BN in F-43m
functional: non-SCC DFTB (tight binding)
directional harmonic mean hole mass ⟨1/m$_{h}$*⟩⁻¹: 0.637 m_0

tetragonal ScAlN$_{2}$ in P4/mmm, +3.6% uniaxial strain parallel to [110]
functional: mBJ
directional harmonic mean hole mass ⟨1/m$_{h}$*⟩⁻¹: 0.398 m_0

O3-NaScO$_{2}$
functional: LDA
directional harmonic mean hole mass ⟨1/m$_{h}$*⟩⁻¹: 0.964 m_0

O3-NaCoO2 in R-3m
functional: PBE
remark: doubtful
directional harmonic mean hole mass ⟨1/m$_{h}$*⟩⁻¹: 4.381 m_0

zinc-blende AlP in F-43m, at 8 GPa
functional: rSCAN
directional harmonic mean hole mass ⟨1/m$_{h}$*⟩⁻¹: 0.376 m_0

wurtzite ZnS in P6$_{3}$mc, ε$_{biax}$ = +1% in the (0001) plane
functional: GLLB-SC
directional harmonic mean hole mass ⟨1/m$_{h}$*⟩⁻¹: 0.457 m_0
expt.: unstrained ZnS (P63mc): hole mass 1.4 m_e (along c, top)

YAlN2 in P3m1
functional: LDA
directional harmonic mean hole mass ⟨1/m$_{h}$*⟩⁻¹: 1.744 m_0

trigonal YScGaN$_{3}$ in P3m1, ε$_{biax}$ = -0.75% in the (0001) plane
functional: LDA
directional harmonic mean hole mass ⟨1/m$_{h}$*⟩⁻¹: 0.599 m_0

cubic Rb$_{3}$KCl$_{4}$ in Pm-3m
functional: PBEsol
remark: doubtful
directional harmonic mean hole mass ⟨1/m$_{h}$*⟩⁻¹: 1.601 m_0

rhombohedral NaInO$_{2}$ in R-3m, -1.5% uniaxial strain parallel to [0001]
functional: GLLB-SC
remark: doubtful
directional harmonic mean hole mass ⟨1/m$_{h}$*⟩⁻¹: 1.870 m_0

rock-salt CaSe in Fm-3m
functional: MS2
directional harmonic mean hole mass ⟨1/m$_{h}$*⟩⁻¹: 0.444 m_0

oldhamite (CaS)
functional: PBEsol
directional harmonic mean hole mass ⟨1/m$_{h}$*⟩⁻¹: 0.469 m_0